trigonal HgZn₂S₂Te (P3m1, #156) by r²SCAN → lattice constant a 4.114 Å, lattice constant c 10.09 Å
monoclinic Fr₂AlSb₂ (C2/c, #15), Pb dopant on an Al site (PbAl), on 1 of 6 sublattice sites by r²SCAN → lattice constant a 10.95 Å, lattice constant b 15.88 Å, lattice constant c 7.269 Å, mean distance from the doped site to its 4 nearest neighbours 2.917 Å, change in volume per atom 1.852 %
orthorhombic Y₂NCl₃ (Pbcn, #60) by HSE → lattice constant a 12.84 Å, lattice constant b 6.698 Å, lattice constant c 6.103 Å [experimental value: a = 12.761, b = 6.676, c = 6.1 Å (on the paper's own axes)]
orthorhombic YScN₂ (Pmm2, #25) by r²SCAN → lattice constant a 4.719 Å, lattice constant b 4.723 Å, lattice constant c 9.422 Å
AuCoS2 (P2/c), Ag substituting for Au, 1 in 8 by r²SCAN → lattice constant a 6.805 Å, lattice constant b 3.359 Å, lattice constant c 5.881 Å, mean distance from the doped site to its 2 nearest neighbours 2.431 Å, change in volume per atom 0.217 %
orthorhombic germanium dioxide (Ima2, #46) by HSE (remark: doubtful: two programs disagree under PBEsol) → lattice constant a 10.83 Å, lattice constant b 8.478 Å
ZrSiO4 (I41/amd), Ge substituting for Si, 1 in 6 by r²SCAN → lattice constant a 6.640 Å, lattice constant c 6.036 Å, mean distance from the doped site to its 4 nearest neighbours 1.727 Å, change in volume per atom 1.297 %
hexagonal YNi₂Zn₃ (P6/mmm, #191) by r²SCAN → lattice constant a 5.093 Å, lattice constant c 4.017 Å